Calculated properties

* delafossite CuRhO$_2$ in R-3m, ε_[1-100] = -0.8%, uniaxial: DFT (PBEsol) cell volume per atom 11.7 Å³ per atom; vs lab value: unstrained CuRhO2 (R-3m): volume 11.71 Å³/atom (diffraction)
* heterosite FePO$_4$: PET-OMat-S (machine-learned potential) (remark: not the ground state) cell volume per atom 11.4 Å³ per atom; vs lab value: volume 11.32 Å³/atom (diffraction)